* MgLi₅SbSe₂ in Imm2, No. 44: r2SCAN+rVV10 average volume per atom 20 Å3/atom
* DyAgS2 in R-3m: HSE06 average volume per atom 27 Å3/atom
* CuS4O13 in C2/c: r2SCAN+U+rVV10 average volume per atom 12 Å3/atom
* Ni₈Co₂Ge in C2/m, No. 12: r2SCAN average volume per atom 11 Å3/atom
* AuCa₇Sr₈O₁₆ in P-1, No. 2: r2SCAN0 average volume per atom 15 Å3/atom
* ordered ReSe₁.₅S₀.₅ in P-1, No. 2: r2SCAN average volume per atom 22 Å3/atom
* Na₂Ge₂O₅ in P2₁/c, No. 14: r2SCAN average volume per atom 14 Å3/atom
* Al₆ZnOs₄Si in P2₁, No. 4: r2SCAN average volume per atom 14 Å3/atom
* Sn₂Ni₃Mn in P-3m1, No. 164: r2SCAN average volume per atom 14 Å3/atom
* BN in R3m, No. 160: r2SCAN average volume per atom 6 Å3/atom; vs observed: BN (F-43m): volume = 5.91 Å³/atom (diffraction)
* TiSi2O6 in C2/c: r2SCAN average volume per atom 14 Å3/atom
* PdIrCa₄ in C2/c, No. 15: r2SCAN average volume per atom 27 Å3/atom
* ZnRhF7 in Imma: r2SCAN average volume per atom 15 Å3/atom
* B3AsO6 in C2/c: PBEsol average volume per atom 13 Å3/atom
* GeAs in R3m, No. 160: rev-vdW-DF2 average volume per atom 24 Å3/atom
* Al₂CuNdLa₂O₉ in Imma, No. 74: r2SCAN average volume per atom 11 Å3/atom
* Ga3Sb2P in Cc: r2SCAN+rVV10 average volume per atom 25 Å3/atom
* Si₇C₇H₄ in Amm2, No. 38: r2SCAN+rVV10 average volume per atom 10 Å3/atom
* Ti₁₃Sc₁₁N₂₂ in C2/m, No. 12: r2SCAN average volume per atom 11 Å3/atom
* Fe₁₁V₂O₃₂P₇ in P1, No. 1: r2SCAN+U average volume per atom 12 Å3/atom
* CaNb2O6 in Pbcn: r2SCAN average volume per atom 13 Å3/atom; vs observed: volume = 12.41 Å³/atom (diffraction)
* PtGe in P2₁3, No. 198: r2SCAN average volume per atom 16 Å3/atom; vs observed: PtGe (Pnma): volume = 16.14 Å³/atom (diffraction)
* Mn₃P₂O₈ in P2₁/c, No. 14: r2SCAN+U average volume per atom 12 Å3/atom; vs observed: volume = 12.00 Å³/atom (diffraction)
* Cd₁₅Hg₁₁Te₂₀Se₆ in R3m, No. 160: r2SCAN+rVV10 average volume per atom 34 Å3/atom
* Cd₅Hg₅Te₂S₈ in C2, No. 5: r2SCAN+rVV10 average volume per atom 27 Å3/atom
* Li7Nb9O18 in P63/mmc: r2SCAN average volume per atom 10 Å3/atom
* Sn₃Hg₄PbLi₈Te₁₆ in P-4m2, No. 115: r2SCAN+rVV10 average volume per atom 32 Å3/atom
* AgNaRbSeCl in Cmc2₁, No. 36: optB86b-vdW average volume per atom 28 Å3/atom
* TaInN₂ in P6₃/mmc, No. 194: r2SCAN average volume per atom 11 Å3/atom
* Ba₃O₁₄ in C2/m, No. 12: r2SCAN+rVV10 average volume per atom 17 Å3/atom
* CoYSi in P4/nmm, No. 129: r2SCAN average volume per atom 17 Å3/atom
* Ti₁₁Zr₃Ag₂Sr₁₆O₄₈ in P1, No. 1: r2SCANh average volume per atom 12 Å3/atom